[r2SCAN] Rh7Sn3H2 [Cmmm, #65]: volume per atom = 13.2 Å^3/atom
[r²SCAN+rVV10] Ba2ZnAs2 [Ibam, #72]: formation energy from the elements = -1.17 eV atom⁻¹
[HSE06] CaGa4O7 [C2/c, #15]: lattice contribution to the a-axis thermal conductivity at room temperature (HSE06 + BTE) = 7.21 W/m·K, HSE06-BTE κl ∥ b at room temperature = 7.12 W/m·K, HSE06 κph(300 K) along the crystallographic c axis from the Peierls–Boltzmann equation = 10.66 W/m·K, phonon mean-free-path at a normalised accumulated thermal conductivity of 0.5 at room temperature (Peierls–Boltzmann equation, HSE06) = 48.4 nm, HSE06-BTE average κ_lat at room temperature with no isotope scattering = 8.50 W/m·K, Γ_4ph/Γ_total of heat-carrying modes (300 K, BTE, HSE06) = 7.2 %
[r²SCAN, from the Fermi surface] NiCu3 [Pm-3m, #221]: mean free-carrier plasma frequency ωpl = 6.24 eV
[r²SCAN+rVV10] orthorhombic GeS2: theoretical Eg = 2.72 eV [experimental value: GeS2 (amorphous): optical gap 3.07 eV]
[r2SCAN] Ag3SnTe3 [R-3, #148], (2-1-16) surface plane: surface energy σ = 0.27 J m⁻²
[HSE06] MgSnP2 [I-42d]: theoretical Eg = 2.11 eV
[r²SCAN+rVV10] palmierite-type Ba3V2O8: volume per atom = 15.6 Å^3/atom [experimental value: volume 15.79 Å³/atom (diffraction)]
[r²SCAN+rVV10] Y2SiTe [I4_1/amd, #141], (100) surface plane: surface energy σ = 0.73 J m⁻²
[r²SCAN+rVV10] HgZn2Se3 [Cc, #9]: volume per atom = 24.4 Å^3/atom
[r²SCAN+rVV10] Na2NiO2 [Cmc2_1, #36], (132) surface plane, no spin (remark: may be polar): surface energy σ = 1.26 J m⁻²
[r2SCAN] La3AlTe6 [Cmc2_1, #36]: ρ_calc = 5.50 g/cm3, energy above the convex hull of competing phases = 17 meV/atom, atomization energy per atom = 4.44 eV atom⁻¹